Calculated properties

ZnNb2Se6 (space group #136) was studied in PBE, where its cell parameter a equals 6.214 angstrom, its unit-cell parameter c equals 11.13 angstrom, its density ρ equals 5.601 g/cm^3, its mean nearest-neighbour distance equals 2.560 angstrom, its minimum distance from Zn to its nearest neighbors equals 2.571 angstrom and its largest Zn–ligand distance in the first coordination shell equals 2.632 angstrom. orthorhombic tridymite (silica) (space group #20) was studied in PBEsol, where its cell parameter a equals 5.001 angstrom, its lattice parameter b equals 8.877 angstrom, its unit-cell parameter c equals 8.315 angstrom, its density ρ equals 2.162 g/cm^3, its mean nearest-neighbour distance equals 1.615 angstrom and its minimum distance from Si to its nearest neighbors equals 1.610 angstrom. Measurements on it find a = 5.034, b = 8.755, c = 8.212 Å (diffraction, on the paper's own axes) and a density of 2.26 g/cm³ (α-tridymite). Ni3Cu3Sn2 (space group #25) (-1% (001) biaxial strain) was studied in PBE, where its cell parameter a equals 4.265 angstrom, its lattice parameter b equals 5.375 angstrom, its unit-cell parameter c equals 4.746 angstrom, its density ρ equals 9.220 g/cm^3, its mean nearest-neighbour distance equals 2.602 angstrom and its minimum distance from Cu to its nearest neighbors equals 2.549 angstrom. Nb8C3N5 (space group #38) was studied in PBEsol, where its cell parameter a equals 2.971 angstrom, its lattice parameter b equals 11.38 angstrom, its unit-cell parameter c equals 10.27 angstrom, its density ρ equals 8.121 g/cm^3, its mean nearest-neighbour distance equals 2.219 angstrom and its minimum distance from Nb to its nearest neighbors equals 2.214 angstrom. ordered Sc0.875In0.125N (space group #166) was studied in PBE, where its cell parameter a equals 3.217 angstrom, its unit-cell parameter c equals 62.76 angstrom, its density ρ equals 4.796 g/cm^3, its mean nearest-neighbour distance equals 2.265 angstrom, its minimum distance from In to its nearest neighbors equals 2.323 angstrom and its largest In–ligand distance in the first coordination shell equals 2.323 angstrom. SnGeSi2O8 (space group #44) (+2.4% (100) biaxial strain) was studied in PBEsol, where its cell parameter a equals 6.121 angstrom, its lattice parameter b equals 6.472 angstrom, its unit-cell parameter c equals 5.899 angstrom, its density ρ equals 5.336 g/cm^3, its mean nearest-neighbour distance equals 1.832 angstrom and its minimum distance from Ge to its nearest neighbors equals 1.879 angstrom. TaW4GeSi9 (space group #107) (-0.5% (001) biaxial strain) was studied in PBE, where its cell parameter a equals 3.233 angstrom, its unit-cell parameter c equals 40.01 angstrom, its density ρ equals 9.859 g/cm^3, its mean nearest-neighbour distance equals 2.629 angstrom, its minimum distance from Ta to its nearest neighbors equals 2.664 angstrom and its largest Ta–ligand distance in the first coordination shell equals 2.706 angstrom. Rb2Se3 (space group #36) (uniaxial strain ε = -1.5% along [010]) was studied in PBEsol, where its cell parameter a equals 7.634 angstrom, its lattice parameter b equals 10.82 angstrom, its unit-cell parameter c equals 7.754 angstrom, its density ρ equals 4.230 g/cm^3, its mean nearest-neighbour distance equals 2.800 angstrom and its minimum distance from Rb to its nearest neighbors equals 3.352 angstrom. In the lab, Rb2Se3 (Cmc21) shows a = 7.856, b = 10.858, c = 7.977 Å (diffraction, on the paper's own axes).